| Formula | Space group | Case | experiment | Functional | Remark | Result |
|---|---|---|---|---|---|---|
| W2CuNi | P4/mmm | - | - | revTPSS | - | density of states within about 0.2 eV of the Fermi energy 0.915 states/eV per atom; Fermi-surface average of v_F 3.674 10⁵ m/s |
| Zr4TiNbN6 | P3m1 | - | - | r²SCAN | - | volume per atom 11.4 Å3/atom |
| PdCuIn4 | I422, tetragonal | - | - | PET-OMat-S (machine-learned potential) | - | volume per atom 20.6 Å3/atom |
| PbAl2O4 | P6322 | - | - | r²SCAN | - | computed E_gap 3.53 eV |
| Al2InP3 | P6322 | -2.4% biaxial strain in the (10-10) plane | - | HSE | - | density of states within about 0.4 eV of the Fermi energy 0.210 states/eV per atom; E(ε) − E(0) 12.15 meV/atom; half-trace of the in-plane stress tensor (compression negative) -4.768 GPa |
| Cu2CrScO4 | C2/m | - | - | GGA-PBEsol | - | magnetic moment per atom 0.00 μ_B/atom |
| InGa5Se6 | Cm | - | - | rVV10 | - | volume per atom 26.4 Å3/atom |
| MgZrRhCu | F-43m, cubic | - | - | rSCAN | - | volume per atom 16.2 Å3/atom |
| Sc3Se2S | Cmcm, orthorhombic | - | - | r²SCAN+rVV10 | doubtful: it includes the strain energy of another functional's geometry | mixing enthalpy with respect to P63/mmc ScS and P63/mmc ScSe 9.099 meV/atom |
| CuBiOTe | P4/nmm, tetragonal | +1.5% uniaxial strain along [100] | - | r²SCAN | without LO-TO splitting | ω_max(Γ) 369 1/cm |
| LaCoSi2 | Cmcm, orthorhombic | - | - | AM05+SOC | - | magnetic moment per atom 0.10 μ_B/atom |
| V2CuS4 | Imm2 | at 5 GPa | - | GGA-PBEsol | - | lowest zone-centre optic mode frequency (negative when imaginary) 52.05 1/cm |
| NaBaAgHfSe4 | I-4, tetragonal | - | - | HSE | - | computed direct band gap 2.527 eV; harmonic average of the effective mass of holes over crystal directions 0.653 m₀ |
| Ag2InAlO4 | P-3m1, trigonal | - | - | GGA-PBEsol | - | VRH shear modulus G 39.76 GPa; VRH-averaged elastic modulus E 109.1 GPa; elastic tensor component C11 202.4 GPa; elastic tensor component C12 85.49 GPa; elastic tensor component C13 88.81 GPa |
| V5Ni | Cmmm, orthorhombic | at 3 GPa | - | r²SCAN | - | computed E_gap 0.00 eV |
| ZrV2NbN4 | P4/mmm, tetragonal | - | - | HSE | not the ground state | density of states within about 0.2 eV of the Fermi energy 0.298 states/eV per atom; spin polarization P close to the Fermi level 31.83 %; largest on-site spin moment 1.869 μB |
| Zr3ZnAl2 | P4/mmm, tetragonal | - | - | r²SCAN | - | computed E_gap 0.00 eV |
| CsRb2InCl6 | R3 | - | - | GGA-PBEsol | - | lowest zone-centre optic mode frequency (negative when imaginary) 41.54 1/cm; average high-frequency dielectric constant 2.571; direction-averaged n(0) 1.604; double refraction (n_e − n_o) -0.009 |
| PNO | I2_12_12_1, orthorhombic | -2% biaxial strain in the (010) plane | - | r²SCAN | - | E(ε) − E(0) 7.402 meV/atom; half-trace of the in-plane stress tensor (compression negative) -4.306 GPa |
| PbMgCd2Zn2Se6 | Cm | - | - | GGA-PBEsol | - | Debye temperature Θ_D from the average sound velocity 178.8 K; harmonic average of the effective mass of holes over crystal directions 1.015 m₀ |
| SiC | Cm, monoclinic | at 3 GPa | SiC (6H, P63mc) at ambient pressure: band gap 3.0 eV (indirect) | GGA-PBEsol | - | computed E_gap 0.00 eV |
| CeHI2 | P6_3/mmc, hexagonal | - | - | LDA | - | formation enthalpy -1.45 eV atom⁻¹ |
| Ba2RuSnO6 | P4/mmm, tetragonal | - | - | r²SCAN | doubtful | formation enthalpy -2.22 eV atom⁻¹ |
| Pd3InSnBi | R3, rhombohedral | - | - | HSE | - | computed E_gap 0.00 eV |
| BeZn4Se3Te2 | Imm2 | - | - | PET-OMat-S (machine-learned potential) | - | lowest zone-centre optic mode frequency (negative when imaginary) 45.29 1/cm |
| CdBe2S2Se | C222, orthorhombic | - | - | GGA-PBEsol | - | CBM effective mass 0.28 m₀ |
| IrIn2 | I4/mcm, tetragonal | - | - | GGA-PBEsol | - | volume per atom 19.6 Å3/atom |
| Lu2Ga2SiGe3O14 | C2/m, monoclinic | - | - | AM05 | - | CBM effective mass 0.31 m₀ |
| Ta3TiW2C3 | P3m1, trigonal | - | - | HSE | - | computed E_gap 0.00 eV |
| hexagonal Sb2Te | - | +1% biaxial strain in the (0001) plane | - | rVV10 | - | volume per atom 33.9 Å3/atom |
| TiO | P-62m, hexagonal | - | TiO (Fm-3m): volume 9.11 Å³/atom (diffraction) | GGA-PBEsol | - | volume per atom 10.1 Å3/atom |
| Hf3ScP4 | P3m1, trigonal | - | - | r²SCAN | without LO-TO splitting | ω_max(Γ) 378 1/cm |